Simulation summary

formula; symmetry; system; functional; remark; result; experiment
1T-TaSe2; P-3m1; -; LDA; -; mean atomic volume 20.4 Å³ per atom; TaSe2 (P63/mmc): volume 21.67 Å³/atom (diffraction)
SnTe; P6̄m2; -; SevenNet-l3i5 (machine-learned potential); -; heat of formation -0.18 eV/atom; SnTe (Fm-3m): formation enthalpy -60.67 kJ/mol, or -0.3144 eV/atom
Al₄SSeTe₂; P3m1; at p = 0.5 GPa; HSE06@PBE; -; calculated band-gap energy 1.47 eV; -
TiTaCo6; P4/mmm; -; EAM (force field); without LO-TO splitting; highest-frequency Γ mode without LO–TO splitting 325 cm⁻¹; -
HgAs2O6; P-31m; -; r2SCAN+rVV10; -; calculated band-gap energy 1.44 eV; -
Hf2WGeO8; P2; -; PET-OMat-S (machine-learned potential); -; mean atomic volume 14.3 Å³ per atom; -
GeMo; P2₁3; -; PBE; -; "density of electronic states g(E) within roughly 0.4 eV on either side of the Fermi level 0.721 states/eV per atom; highest zone-center phonon frequency of the computed cell 296.2 cm⁻¹"; -
As₃Cl₃P₂Ti₂; Cm; -; rVV10; doubtful: it includes the strain energy of another functional's geometry; heat of formation -0.63 eV/atom; -
zinc-blende InN; -; -; r2SCAN; -; mean atomic volume 15.6 Å³ per atom; InN (P63mc): volume 15.39 Å³/atom (diffraction)
Cl₂HfP₂Zr; -; 2D sheet; PBEsol; doubtful; CBM depth below vacuum 4.62 eV; -
C₅GeSi₄; I4̄m2; +1.6% equibiaxial strain in (001); PET-OMat-S (machine-learned potential); -; "strain energy Es 6.476 meV/atom; ⟨σ∥⟩ (tension positive) 5.991 GPa"; -
MgMn5Ir2; Amm2; -; LAK; -; net magnetization 2.46 μB/atom; -
MoP; P6₃/mmc; +3% equibiaxial strain in (0001); PBEsol; -; lowest q = 0 optical phonon frequency ν_opt (minus sign if imaginary) 173.9 cm⁻¹; -
F₄Sn; I4/mmm; ε_biax = +1.6% in the (001) plane, all other strains zero; LDA; -; "harmonic mean of the directional hole effective masses 2.967 m_0; strain energy Es 5.322 meV/atom; ⟨σ∥⟩ (tension positive) 4.806 GPa"; -
BrCsGeI₂; Pmmm; -1% equibiaxial strain in (001); PBE; -; calculated band-gap energy 1.53 eV; -
Ba₂LaO₆Ta; R3̄; +1.5% equibiaxial strain in (0001); HSE06@PBE; -; calculated lowest direct band-gap energy E_dir 5.386 eV; -